NiAl [P-6m2, No. 187], in the AgAl lattice by GGA-PBEsol → DOS within ~0.2 eV of E_F 0.625 states/eV per atom, average v_F 4.479 10⁵ m/s, maximum spin magnetic moment on a single atom 0.000 μ_B
TaWNbRu [F-43m, No. 216] by GGA-PBEsol → DOS within ~0.2 eV of E_F 0.510 states/eV per atom, average v_F 3.331 10⁵ m/s, polycrystalline shear modulus in the Voigt-Reuss-Hill approximation 120.3 GPa, Hill-averaged Young's modulus 313.2 GPa, elastic stiffness coefficient c11 464.1 GPa, elastic stiffness coefficient c12 163.1 GPa
VNb [Pm-3m, No. 221], in the VMn lattice by GGA-PBE → DOS within ~0.2 eV of E_F 1.273 states/eV per atom
rhombohedral Sb [R-3m] by PBE+D4 (remark: doubtful: the k-mesh, or the interpolation on it, may be too coarse) → DOS within ~0.2 eV of E_F 0.090 states/eV per atom
α-Mg, (0001) plane strained biaxially by -1.5% by GGA-PBE → DOS within ~0.2 eV of E_F 0.424 states/eV per atom, average v_F 9.516 10⁵ m/s, ħω_p (directional average) 7.778 eV, free-carrier plasma energy in the ab plane 7.427 eV, c-axis Drude plasma frequency 8.437 eV, bulk resistivity × MFP, directional mean 9.462 10⁻¹⁶ Ω m²
CaSn [Cmcm, No. 63] by DFT-LDA → DOS within ~0.2 eV of E_F 0.505 states/eV per atom, average v_F 4.144 10⁵ m/s
PtCuAl2 [P2/m] by GGA-PBE → DOS within ~0.2 eV of E_F 0.325 states/eV per atom, average v_F 7.330 10⁵ m/s, polycrystalline shear modulus in the Voigt-Reuss-Hill approximation 54.01 GPa, Hill-averaged Young's modulus 144.1 GPa, ν_H 0.334, polycrystalline longitudinal sound velocity 4.899 km s⁻¹
hexagonal close-packed Os by GGA-PBEsol → DOS within ~0.2 eV of E_F 0.588 states/eV per atom, average v_F 8.007 10⁵ m/s, polycrystalline shear modulus in the Voigt-Reuss-Hill approximation 283.5 GPa, Hill-averaged Young's modulus 698.8 GPa, elastic stiffness coefficient c11 797.5 GPa, elastic stiffness coefficient c12 244.2 GPa; vs measured: shear modulus 275.2 GPa (single crystal, Hill average of measured single-crystal constants), Young's modulus 620 GPa (hexagonal, 298 K), C11 749.5 GPa (single crystal, 300 K), C12 229.9 GPa (single crystal, 300 K)
Hg3Sb2 [P-3m1, No. 164] by GGA-PBE → DOS within ~0.2 eV of E_F 0.439 states/eV per atom
HfTaC [P3m1], on the lattice of HfMoC by GGA-PBEsol → DOS within ~0.2 eV of E_F 0.838 states/eV per atom, average v_F 3.317 10⁵ m/s, ħω_p (directional average) 4.785 eV, free-carrier plasma energy in the ab plane 4.894 eV, c-axis Drude plasma frequency 4.560 eV, bulk resistivity × MFP, directional mean 8.313 10⁻¹⁶ Ω m²
TaMoW2 [P4/mmm, No. 123] by GGA-PBE → DOS within ~0.2 eV of E_F 0.386 states/eV per atom
rock-salt TiN by r²SCAN → DOS within ~0.2 eV of E_F 0.409 states/eV per atom, average v_F 7.266 10⁵ m/s, ħω_p (directional average) 7.862 eV, bulk resistivity × MFP, directional mean 6.006 10⁻¹⁶ Ω m²; vs measured: plasma energy 7 eV